## KCaAg8Au2 (Pmmm)
GGA-PBEsol results
bulk modulus B: 79 GPa

## CaHfSb (P4/nmm), spin-orbit: if heavy
Ziman's formula (on r2SCAN's electron-phonon coupling, with PBEsol's spin-orbit correction) results
relative increase in electron-phonon resistivity with temperature at 300 K in r²SCAN (spin-orbit correction included, if any): 0.349 % per K

## double perovskite Ba2GdSbO6
HSE results
theoretical Eg^dir: 5.63 eV
experiment: band gap = 4.46 eV (UV-Vis reflectance)

## Mg4RhPd (I422)
r²SCAN results
E_hull (compound itself excluded from the hull): 13 meV/atom
DOS at EF: 0.32 per eV per atom

## MgAl3GeN5 (C2221)
r²SCAN results
high-frequency relative permittivity: 4.45
frequency of the lowest Γ-point optical mode: 174 cm-1
maximum zone-center phonon frequency with LO-TO splitting: 865 cm-1

## KBa2Ti2H3O4 (I4/mmm)
r²SCAN results
E_f: -2.0 eV per atom

## Li2Ca(O2)2 (C2/m)
r2SCAN+rVV10 results
E_f: -1.8 eV per atom

## Ba3La2Ge2Se4 (R-3m), wavelength: 555, thickness: 200
GGA-PBEsol results
minimum plasma energy over polarizations: 0.61 eV
ωp,mid/ωp,max (principal values): 1
reflectance R at λ = 555 nm: 26 %
quasi-static Q_LSPR (−ε1/ε2) at 555 nm: 0.00
lightness index L*: 57
red–green coordinate a*: -4